Computed values

r²SCAN+U predicts that In3Ga4V9O24 (space group P-3m1) has a V/N of 11.2 Å³/atom. r²SCAN+U gives rhombohedral Lu2O3 (space group R-3c) (non-spin-polarized) a V/N of 13.6 Å³/atom. Experiment gives Lu2O3 (I213) a volume of 13.94 Å³/atom (diffraction). r²SCAN gives trigonal FeIrPtTe5 (space group P3m1) a V/N of 26.9 Å³/atom. r²SCAN+rVV10 gives sinhalite (AlBMgO4) a V/N of 8.6 Å³/atom. Experimentally, AlBMgO4 (Pnma) has a volume of 8.66 Å³/atom (diffraction). r²SCAN+rVV10 predicts that monoclinic AuSb5Ti3 (space group P21/m) has a V/N of 21.1 Å³/atom. r²SCAN+rVV10 gives rhombohedral ErHOSe (space group R-3m) a V/N of 15.6 Å³/atom. r²SCAN+U predicts that monoclinic CaF6Mn2 (space group C2/c) has a V/N of 13.0 Å³/atom. r²SCAN gives tetragonal O6TiZr2 (space group I41/amd) a V/N of 13.4 Å³/atom. r²SCAN gives orthorhombic Fe5N (space group Pmma) a V/N of 11.0 Å³/atom. optB86b-vdW gives Ti2C (space group P-3m1) a V/N of 13.1 Å³/atom. r²SCAN predicts that YMn3AlB (space group Amm2) has a V/N of 15.1 Å³/atom. r²SCAN+rVV10 gives orthorhombic O2Si (space group Cmc21) a V/N of 16.0 Å³/atom. When O2Si (P3121) is measured, the volume is 12.58 Å³/atom (diffraction).